DFT results

HSE06 predicts that ZrHf$_{3}$O$_{8}$ (space group P1) has a calculated E$_{g}$^dir of 6.06 eV. r2SCAN+U predicts that thortveitite-type manganous pyrophosphate has a calculated E$_{g}$^dir of 4.32 eV. HSE06 predicts that Al$_{2}$ZnGeN$_{4}$ (space group I$\bar{4}$2m) has a calculated E$_{g}$^dir of 4.25 eV, a calculated density of 4.75 g/cc and a decomposition energy (negative if stable) of 13 meV/atom. r2SCAN gives CdNaGeAs$_{2}$ (space group P$\bar{1}$) a calculated E$_{g}$^dir of 1.02 eV. HSE06 gives NaLiS (space group P4/nmm) a calculated E$_{g}$^dir of 4.28 eV. HSE06 predicts that Cu2MgSiSe4 (space group Pmn21) has a calculated E$_{g}$^dir of 2.15 eV. HSE06 predicts that SnCdCuAgSe$_{4}$ (space group I$\bar{4}$) has a calculated E$_{g}$^dir of 0.80 eV, a calculated E$_{g}$^SOC of 0.74 eV and a decomposition energy (negative if stable) of -4 meV/atom. HSE06+D3 gives Ga$_{2}$Ag$_{2}$TeSe$_{3}$ (space group C2) a calculated E$_{g}$^dir of 1.46 eV, a calculated E$_{g}$^SOC of 1.36 eV, a calculated density of 5.93 g/cc and a decomposition energy (negative if stable) of 18 meV/atom. r2SCAN predicts that Mo$_{3}$K$_{2}$Se$_{18}$ (space group P2$_{1}$) has a calculated E$_{g}$^dir of 1.29 eV. HSE06 predicts that Cu2MgSnSe4 (space group I-42m) has a calculated E$_{g}$^dir of 0.98 eV and a calculated E$_{g}$^SOC of 0.90 eV. As measured, BaNb2O6 (phase not stated) has a density of 5.44 g/cm³. As measured, BaNb2O6 (C2221) has a band gap of 3.84 eV (powder, diffuse reflectance). HSE06 predicts that barium metaniobate (space group Pmma) has a calculated E$_{g}$^dir of 3.95 eV, a calculated density of 5.53 g/cc and a decomposition energy (negative if stable) of 35 meV/atom. In the lab, SrTiP2O8 (phase not stated) shows an optical gap of 3.6 eV (UV absorption edge, UV-Vis absorption). HSE06 gives SrTiP2O8 (space group No. 15) a calculated E$_{g}$^dir of 4.56 eV and a calculated E$_{g}$^SOC of 4.56 eV. r2SCAN predicts that Sr5Au2O8 (space group I4/mmm) has a calculated E$_{g}$^dir of 1.73 eV. HSE06 gives TaAlCl$_{8}$ (space group Cmcm) a calculated E$_{g}$^dir of 3.92 eV and a calculated E$_{g}$^SOC of 3.84 eV. r2SCANh gives Zr$_{3}$GeO$_{8}$ (space group I$\bar{4}$2m) a calculated E$_{g}$^dir of 5.72 eV, a calculated density of 6.02 g/cc and a decomposition energy (negative if stable) of 3 meV/atom. Measurements on YInO3 (P63cm) find a band gap of 3.8 eV (powder, diffuse reflectance edge). HSE06 predicts that YInO3 (space group Pnma) has a calculated E$_{g}$^dir of 4.30 eV, a calculated E$_{g}$^SOC of 4.30 eV, a calculated density of 6.49 g/cc and a decomposition energy (negative if stable) of 57 meV/atom.